Calculated properties

1. tetragonal ZrV2 in I4/mmm, No. 139: GGA-PBEsol near-Fermi-level density of states (DOS, window half-width ≈ 0.2 eV) 1.297 states/eV per atom
2. C1b NiMnSb, at 20 gigapascals: GGA-PBE near-Fermi-level density of states (DOS, window half-width ≈ 0.2 eV) 0.312 states/eV per atom, Fermi-surface average of v_F 6.904 10⁵ m/s, near-E_F spin polarization 39.62 %, maximum local spin moment 3.383 μB [experimental value: NiMnSb (F-43m) at ambient pressure: ordered moment = 3.79 μB (for Mn, at 15 K, by polarised neutron scattering)]
3. InGa4As2Sb3 in R3m, +3% biaxial strain in the (0001) plane, other dimensions held: GGA-PBEsol near-Fermi-level density of states (DOS, window half-width ≈ 0.2 eV) 0.039 states/eV per atom, strain energy E_s 18.57 meV/atom, direction-averaged in-plane stress σ_ip (positive for tension) 3.489 GPa
4. orthorhombic NbTi2Si6 in C222, No. 21, -1.5% [010] uniaxial strain: GGA-PBEsol near-Fermi-level density of states (DOS, window half-width ≈ 0.2 eV) 0.305 states/eV per atom
5. HfSnSe4, ultrathin sheet: GGA-PBEsol near-Fermi-level density of states (DOS, window half-width ≈ 0.2 eV) 0.197 states/eV per atom
6. tetragonal AgIn2Sn2 in I4/mmm, No. 139, uniaxially strained by +2% along [110], zero transverse strain: GGA-PBEsol near-Fermi-level density of states (DOS, window half-width ≈ 0.2 eV) 0.431 states/eV per atom, σ_uniaxial (tensile > 0) 1.437 GPa
7. rhombohedral PdNi in R-3m, No. 166, -1.5% [11-20] uniaxial strain: GGA-PBE near-Fermi-level density of states (DOS, window half-width ≈ 0.2 eV) 1.627 states/eV per atom, Fermi-surface average of v_F 2.805 10⁵ m/s, near-E_F spin polarization -77.28 %, maximum local spin moment 0.800 μB, strain energy E_s 1.944 meV/atom, σ_uniaxial (tensile > 0) -3.122 GPa
8. PdAu in R-3m, -1.5% biaxial strain in the (10-10) plane, other dimensions held: GGA-PBEsol near-Fermi-level density of states (DOS, window half-width ≈ 0.2 eV) 0.641 states/eV per atom, Fermi-surface average of v_F 5.190 10⁵ m/s, strain energy E_s 10.03 meV/atom, direction-averaged in-plane stress σ_ip (positive for tension) -7.055 GPa
9. B2 AlPt in Pm-3m: GGA-PBE near-Fermi-level density of states (DOS, window half-width ≈ 0.2 eV) 0.340 states/eV per atom
10. trigonal AgAuCuSn in P3m1, No. 156: revTPSS near-Fermi-level density of states (DOS, window half-width ≈ 0.2 eV) 0.388 states/eV per atom, Fermi-surface average of v_F 9.226 10⁵ m/s
11. trigonal Ti2NbN3 in P-3m1, No. 164: GGA-PBE near-Fermi-level density of states (DOS, window half-width ≈ 0.2 eV) 0.441 states/eV per atom
12. rock salt ScS, +2% isotropic strain within the (001) plane: GGA-PBEsol near-Fermi-level density of states (DOS, window half-width ≈ 0.2 eV) 0.533 states/eV per atom, Fermi-surface average of v_F 7.149 10⁵ m/s, strain energy E_s 10.82 meV/atom, direction-averaged in-plane stress σ_ip (positive for tension) 5.052 GPa
13. tetragonal Hf2CN in P4/mmm, No. 123: AM05 near-Fermi-level density of states (DOS, window half-width ≈ 0.2 eV) 0.214 states/eV per atom, Fermi-surface average of v_F 9.219 10⁵ m/s
14. trigonal Ge2Ga2S5 in P-3m1, No. 164: revTPSS near-Fermi-level density of states (DOS, window half-width ≈ 0.2 eV) 0.088 states/eV per atom
15. In3Te2S in P-3m1, +0.75% biaxial strain in the (0001) plane: r²SCAN near-Fermi-level density of states (DOS, window half-width ≈ 0.2 eV) 0.422 states/eV per atom, strain energy E_s 0.651 meV/atom, direction-averaged in-plane stress σ_ip (positive for tension) 0.507 GPa
16. NiAs-type MoN, -3% [0001] uniaxial strain: GGA-PBE near-Fermi-level density of states (DOS, window half-width ≈ 0.2 eV) 0.465 states/eV per atom, Fermi-surface average of v_F 6.876 10⁵ m/s, strain energy E_s 19.26 meV/atom, σ_uniaxial (tensile > 0) -19.84 GPa
17. anti-rutile Ti2N: GGA-PBE near-Fermi-level density of states (DOS, window half-width ≈ 0.2 eV) 0.476 states/eV per atom
18. Cu3Au-type MnPt3, at 3 gigapascals: DFT-LDA near-Fermi-level density of states (DOS, window half-width ≈ 0.2 eV) 0.901 states/eV per atom, Fermi-surface average of v_F 3.783 10⁵ m/s, near-E_F spin polarization 39.47 %, maximum local spin moment 3.423 μB [experimental value: MnPt3 (Cu3Au type, Pm-3m) at ambient pressure: ordered moment = 3.6 μB (for Mn, 77 K, atomically ordered)]
19. rhombohedral TiTaCN in R3m, No. 160: GGA-PBEsol near-Fermi-level density of states (DOS, window half-width ≈ 0.2 eV) 0.326 states/eV per atom, Fermi-surface average of v_F 6.807 10⁵ m/s
20. hcp Re: GGA-PBEsol near-Fermi-level density of states (DOS, window half-width ≈ 0.2 eV) 0.787 states/eV per atom
21. orthorhombic Pt3Pd3GeSi2 in Amm2, No. 38: GGA-PBEsol near-Fermi-level density of states (DOS, window half-width ≈ 0.2 eV) 0.198 states/eV per atom
22. CoNi3Si4 in Pm, +4.5% biaxial strain in the (010) plane: PW91 near-Fermi-level density of states (DOS, window half-width ≈ 0.2 eV) 0.371 states/eV per atom
23. TiTe2, ultrathin sheet: PW91 near-Fermi-level density of states (DOS, window half-width ≈ 0.2 eV) 0.480 states/eV per atom
24. Hf4MoN5 in R-3m: r²SCAN near-Fermi-level density of states (DOS, window half-width ≈ 0.2 eV) 0.401 states/eV per atom
25. MnP-type NiSi, +2% isotropic strain within the (001) plane: r²SCAN near-Fermi-level density of states (DOS, window half-width ≈ 0.2 eV) 0.249 states/eV per atom
26. tetragonal WP in I41md, No. 109: GGA-PBEsol near-Fermi-level density of states (DOS, window half-width ≈ 0.2 eV) 0.527 states/eV per atom, Fermi-surface average of v_F 4.821 10⁵ m/s
27. trigonal PbSi5 in P3m1, No. 156: DFT-LDA near-Fermi-level density of states (DOS, window half-width ≈ 0.2 eV) 0.182 states/eV per atom
28. cubic Li3Zn in Fm-3m, No. 225: GGA-PBEsol near-Fermi-level density of states (DOS, window half-width ≈ 0.2 eV) 0.454 states/eV per atom, Fermi-surface average of v_F 7.433 10⁵ m/s
29. monoclinic Pd2Ni2GeSi3 in Pm, No. 6, -1% isotropic strain within the (001) plane: GGA-PBEsol near-Fermi-level density of states (DOS, window half-width ≈ 0.2 eV) 0.340 states/eV per atom, strain energy E_s 2.257 meV/atom, direction-averaged in-plane stress σ_ip (positive for tension) -2.538 GPa
30. tetragonal Cu2ZnSnO4 in P4mm, No. 99, at 4 gigapascals: r²SCAN near-Fermi-level density of states (DOS, window half-width ≈ 0.2 eV) 0.254 states/eV per atom
31. rhombohedral GeSiCSn in R3m, No. 160: rev-vdW-DF2 near-Fermi-level density of states (DOS, window half-width ≈ 0.2 eV) 0.374 states/eV per atom, Fermi-surface average of v_F 8.064 10⁵ m/s
32. 3R-LiTiS2 in R-3m, No. 166: RPBE near-Fermi-level density of states (DOS, window half-width ≈ 0.2 eV) 0.552 states/eV per atom, Fermi-surface average of v_F 3.396 10⁵ m/s